DFT results

* trigonal Mo2Se3Te (P3m1, no. 156): HSE06@PBE computed direct gap E_g,dir 1.438 eV; vs measured: Mo2Se3Te (alloy, P63/mmc): optical gap = 1.42 eV (1 layer, photoluminescence peak)
* tetragonal yttrium aluminum nitride YAlN2 (P4/mmm, no. 123): GGA-PBE (remark: without LO-TO splitting) ω_max(Γ) 593 cm-1
* rhombohedral Ag4AsF (R-3m, no. 166), under 5 GPa pressure: PBE+D3(BJ) volume per atom 16.3 A^3/atom
* corundum-type indium oxide: GW (G₀W₀@PBE) computed bandgap energy 2.26 eV; vs measured: band gap = 3.0 eV (corundum type, approximate)
* trigonal AlGa2SbAs2 (P3m1, no. 156): DFT-LDA volume per atom 24.1 A^3/atom
* tetragonal lithium copper oxide Li3CuO3 (P4_2/mnm, no. 136), under biaxial strain of +1.5% in the (001) plane: GGA-PBE (remark: doubtful) computed bandgap energy 1.09 eV; vs measured: Li3CuO3 (phase not stated): band gap = 0.88 eV (298 K, n-type)
* cubic V4CN3 (Pm-3m, no. 221): GGA-PBE volume per atom 8.8 A^3/atom
* cubic cesium thallium bromide CsTlBr3 (Pm-3m, no. 221), cell parameters taken from CsTlCl3: r2SCAN meta-GGA electronic DOS in a window of about ±0.2 eV centered on the Fermi energy 0.193 states/eV per atom
* rhombohedral Sn3TiS7Te (R3m, no. 160), under biaxial strain of -1.5% in the (0001) plane: GGA-PBE (0001) out-of-plane strain 0.903 %
* tetragonal lead strontium hafnium oxide PbSrHf2O6 (P4/mmm, no. 123): r2SCAN meta-GGA computed direct gap E_g,dir 3.737 eV
* rock-salt indium nitride (Fm-3m, no. 225): GGA-PBEsol VRH shear modulus G 104.8 GPa, Hill-averaged Young's modulus 263.2 GPa, elastic constant C11 286.8 GPa, elastic constant C12 126.0 GPa, elastic constant C44 125.1 GPa, electronic DOS in a window of about ±0.2 eV centered on the Fermi energy 0.009 states/eV per atom
* trigonal strontium cadmium arsenide SrCd2As2 (P-3m1, no. 164), [1-100] axis strained uniaxially by +1%: GGA-PBEsol lowest zone-center optical phonon frequency (negative if imaginary) 60.79 cm-1
* orthorhombic AlTaNbMo3 intermetallic (Cmm2, no. 35): GGA-PBEsol electronic DOS in a window of about ±0.2 eV centered on the Fermi energy 0.514 states/eV per atom
* monoclinic Zr6HfCN6 (Cm, no. 8), under biaxial strain of -0.75% in the (100) plane: DFT-LDA a-axis length 10.21 Å, unit-cell parameter b 4.499 Å, length of lattice vector c 7.126 Å, density 8.429 g/cm3, mean nearest-neighbour distance 2.242 Å, shortest Hf–X distance (X in the first shell) 2.220 Å
* orthorhombic Zr2NbCN2 (Immm, no. 71), cell parameters taken from HfZr2CN2: revPBE electronic DOS in a window of about ±0.2 eV centered on the Fermi energy 0.367 states/eV per atom
* Fe3PtPd (P4mm), on the lattice of Fe3PtNi: GGA-PBE magnetic moment per atom 1.64 μB/atom
* monoclinic tantalum molybdenum carbide Ta2MoC3 (C2/m, no. 12), [001] axis strained uniaxially by +1.5%: PET-OMat-S (machine-learned potential) volume per atom 11.0 A^3/atom
* rhombohedral Sn3Ge2C9 (R3m, no. 160): rev-vdW-DF2 a-axis length 3.009 Å, length of lattice vector c 64.19 Å, density 6.031 g/cm3, mean nearest-neighbour distance 1.819 Å, shortest Ge–X distance (X in the first shell) 1.894 Å, d_max from Ge to its first coordination shell 1.989 Å
* hexagonal NbCo2 intermetallic (P6_3/mmc, no. 194): GGA-PBEsol volume per atom 12.3 A^3/atom; vs measured: NbCo2 (Fd-3m): volume = 12.95 Å³/atom (diffraction)
* monoclinic molybdenum tungsten nitride Mo3W5N8 (C2/m, no. 12): PET-OMat-S (machine-learned potential) (remark: doubtful: the cells may differ in a second way, such as a distortion that only some of them made, so their differences needn't come from the stated change) VRH shear modulus G 224.8 GPa, Hill-averaged Young's modulus 557.0 GPa, total-energy difference E − E(ordered Cm) 8.810 meV per atom, isotropic Poisson ratio (VRH) 0.239, longitudinal wave speed c_L in a polycrystal 6.966 km s⁻¹, transverse elastic wave velocity in the polycrystal 4.080 km s⁻¹
* Mg2Pb (Fm-3m), -1.5% uniaxial strain along [001]: WC+SOC electronic DOS in a window of about ±0.2 eV centered on the Fermi energy 0.146 states/eV per atom
* NbSe2F (P4/mmm): GGA-PBE (remark: doubtful: it includes the strain energy of another functional's geometry) heat of formation -1.15 eV per atom
* rhombohedral magnesium zinc oxide Mg3Zn2O5 (R-3m, no. 166): GGA-PBE a-axis length 3.031 Å, length of lattice vector c 37.09 Å, density 4.788 g/cm3, mean nearest-neighbour distance 2.135 Å, shortest Mg–X distance (X in the first shell) 2.119 Å, d_max from Mg to its first coordination shell 2.137 Å
* rhombohedral Al2O3 (alumina) (R-3, no. 148): rigid-ion Morse (force field) bulk modulus K 237 GPa; vs measured: Al2O3 (trigonal, R-3c): bulk modulus = 251 GPa (polycrystal, 293 K)
* trigonal molybdenum platinum sulfide MoPtS4 (P-3m1, no. 164), [0001] axis strained uniaxially by +2%: GFN1-xTB (tight binding) electronic DOS in a window of about ±0.4 eV centered on the Fermi energy 0.380 states/eV per atom
* L12 Co3Ti, under 16 GPa pressure: GGA-PBE (remark: doubtful) magnetic moment per atom 0.00 μB/atom
* GeZr4O10 (I4/mmm), at 16 GPa: r²SCAN+rVV10 computed direct gap E_g,dir 1.117 eV
* rock-salt barium oxide: SevenNet-0 (machine-learned potential) heat of formation -2.56 eV per atom; vs measured: formation enthalpy = -553.5 kJ/mol
* Bi5Sb3Te12 (Pm): r2SCAN meta-GGA volume per atom 36.5 A^3/atom
* Nb8As3P5 (Cm): PET-OMat-S (machine-learned potential) volume per atom 16.8 A^3/atom
* monoclinic SnGe2SiO8 (C2, no. 5), under biaxial strain of -3% in the (100) plane: rigid-ion Morse (force field) volume per atom 18.9 A^3/atom
* InAlO3 (R3m), -1% biaxial strain in the (11-20) plane: r²SCAN+rVV10 average electron effective mass 0.29 m0